crystal; symmetry; case; method; remark; cell volume per atom [Å³ per atom]; experiment
Ti3NiS6; R-3; +1.5% uniaxial strain along [1-100]; GFN1-xTB (tight binding); doubtful: it relaxed to a cell whose proportions differ from the given one's by over 8%; 17; unstrained Ti3NiS6 (R-3): volume 16.95 Å³/atom (diffraction)
monoclinic Fe3Cu5; P2/m, No. 10; -; EAM (force field); -; 12; -
monoclinic NaRuFeP2; C2, No. 5; -; PBEsol; doubtful: it relaxed to a cell whose proportions differ from the given one's by over 8%; 14; -
trigonal Pb2CdHgSe4; P3m1, No. 156; -; PET-MAD-S 1.6 (machine-learned potential); -; 34; -
monoclinic HgZn3SSe3; Cm, No. 8; -; Stillinger-Weber (force field); -; 23; -
AuCu2Mg; I-4m2; -; r2SCAN+SOC; -; 14; -
Zr3NiLiCuAl3; P-62c; -; PBEsol; -; 16; -
tetragonal Mg4Zr3TiO12; P4/mmm, No. 123; under 2 GPa; PBEsol; -; 13; -
rhombohedral NbVRu3Sn2; R3m, No. 160; -; PET-OMAD-S (machine-learned potential); -; 17; -
monoclinic TiNbNiAl5; P2, No. 3; -; r2SCAN; -; 15; -
tetragonal Zr5TaSi4; P4/m, No. 83; -1.2% (001) biaxial strain; PBEsol; -; 17; -
Sb2O3; P63mc; at 4 GPa; MS-B86bl; -; 13; Sb2O3 (Fd-3m) at ambient pressure: volume 17.10 Å³/atom (diffraction)
wurtzite-derived Mg2PN3; -; +0.75% [001] uniaxial strain; HSE06; -; 11; unstrained Mg2PN3 (Cmc21): volume 10.87 Å³/atom (diffraction)
orthorhombic Sc2Cu2Al2InSn; Cmmm, No. 65; +1.5% (100) biaxial strain; r2SCAN; -; 18; -
monoclinic Ba3Sc2Bi4; C2/m, No. 12; -1.5% (100) biaxial strain; PET-MAD-S 1.6+D3(BJ) (machine-learned potential); -; 38; -
rhombohedral Cd2InTaO6; R3, No. 146; -; r2SCAN; -; 13; -
cubic MnRu2Zn; Fm-3m, No. 225; -; SCAN; "not the ground state; doubtful"; 13; -
triclinic PdO2F2; P-1, No. 2; +0.8% (100) biaxial strain; rev-vdW-DF2; -; 13; -
CsKTl2Se4; I422; I422 order with 33% unlike pairs; HSE06; -; 33; -
Hf2FePtSb2; I-42d; -1.2% biaxial strain in the (001) plane; PBEsol; -; 19; -
Hf4Pd4BiSb3; Fmm2; -; r2SCAN+D3(BJ); -; 22; -
Cs2SiF6; Fm-3m; -; r2SCAN; -; 19; volume 19.52 Å³/atom (diffraction)
tetragonal ZnInN; P4/nmm, No. 129; -; LDA; -; 15; -
Ca2Ta2O7; Fd-3m; -; PET-MAD-S 1.6 (machine-learned potential); -; 13; volume 12.67 Å³/atom (diffraction)
C2H8BrN; C2/m; -; vdW-DF; -; 11; -
NaCl-type plutonium monoarsenide; -; -; MS1; -; 24; -
orthorhombic hafnium dioxide; Pmn2_1, No. 31; -; HSE06; -; 11; HfO2 (P21/c): volume 11.53 Å³/atom (diffraction)
orthorhombic CsRbMgH4; Cmcm, No. 63; -; r2SCAN; -; 19; -
Fe2AsO; Imma; -; CHGNet 0.3.0 (machine-learned potential); -; 16; -
rhombohedral copper indium selenide; R-3m, No. 166; +3% (0001) biaxial strain; MACE-MPA-0 (machine-learned potential); -; 22; unstrained CuInSe2 (I-42d): volume 24.26 Å³/atom (diffraction)
tetragonal InGa2; I4/mmm, No. 139; +3% [100] uniaxial strain; PBEsol; -; 20; -
alpha-UH2O4; -; -; SevenNet-l3i5 (machine-learned potential); -; 11; UH2O4 (Pbca): volume 12.59 Å³/atom (diffraction)